DFT results

compound & space group & case & method & remark & ionization potential [eV] & experimental value \\
\hline
SrTa2O6 & P-31m & (11-20)-oriented surface, 5.3 Å thick layer & PBEsol & - & 6.72 & - \\
Sn3S4Se2 & C2/m & 2D sheet, 2-layer-thick film & LDA & - & 6.22 & - \\
LiBaInCl6 & P312 & (11-20)-oriented surface, 13.1 Å thick layer & BEEF-vdW & - & 7.49 & - \\
InGeS3 & - & neutral Ge_S (site 3 of 3) in a sheet, 30-atom simulation cell & PBEsol & doubtful & 5.37 & - \\
CdGeTeO6 & P312 & (11-20)-oriented surface, 7.6 Å thick layer & r2SCAN+rVV10 & - & 7.49 & - \\
Ba2CrO3F & P4/nmm & (100)-oriented surface, 3.9 Å thick layer & r2SCAN & - & 2.34 & - \\
Hf3Zr2Se10 & C2/m & sheet, 1 layer & rev-vdW-DF2 & - & 5.81 & - \\
Rb2NaIrBr6 & P-3m1 & (10-10)-oriented surface, 19.1 Å thick layer & vdW-DF & - & 4.68 & - \\
Sr4Bi2O & I4mm & (100)-oriented surface, 5.0 Å thick layer & PBEsol & - & 2.47 & - \\
ordered Cd0.5Hg0.5Se0.5Te0.5 & Pmc21 & (010)-oriented surface, 7.7 Å thick layer & LDA & - & 5.22 & - \\
double perovskite LiLa2NbO6 & - & (010)-oriented surface, 11.5 Å thick layer & HSE06 & - & 6.47 & - \\
Ga2SnI6 & R3 & 2D sheet, thickness 1 layer & LDA & - & 6.22 & - \\
MgLa2P2 & P4/mbm & (101)-oriented surface, 10.6 Å thick layer & PBEsol & - & 2.68 & - \\
LiSnAs & R-3m & (10-11)-oriented surface, 14.4 Å thick layer & HSE06 & - & 3.80 & - \\
InGaPAs & Pmm2 & (010) surface, 10.2 Å film & HISS & - & 5.48 & - \\
zinc-blende InP & F-43m & (110) surface, 14.5 Å film & WC & - & 5.12 & ionisation energy 5.85 eV ((110) face, photoemission) \\
Ba2SrSeO6 & Fm-3m & (110) surface, 8.8 Å film & r2SCAN+SOC & - & 4.91 & - \\
ordered Mg0.25Cd0.75S0.25Te0.75 & R3m & (11-20)-oriented surface, 6.7 Å thick layer & LDA & - & 5.61 & - \\
Li2BaGeO4 & I-42m & (100)-oriented surface, 13.4 Å thick layer & r2SCAN & - & 6.05 & - \\
Ga3Al2N2P3 & Cm & (010)-oriented surface, 7.1 Å thick layer & r2SCAN+D4 & - & 5.71 & - \\
Rb4Hg2O & C2/m & (010) surface, 8.5 Å film & HSE06 & doubtful: the cells may differ in a second way, such as a distortion that only some of them made, so their differences needn't come from the stated change & 1.88 & - \\
LiO & Pnma & (010)-oriented surface, 9.8 Å thick layer & r2SCAN+rVV10 & - & 5.49 & - \\
Ba2CdTeO6 & Fm-3m & (110)-oriented surface, 11.8 Å thick layer & HISS+SOC & - & 7.34 & - \\
Ca2BiF & P4/nmm & (100) surface, 11.6 Å film & SCAN+rVV10 & - & 3.19 & - \\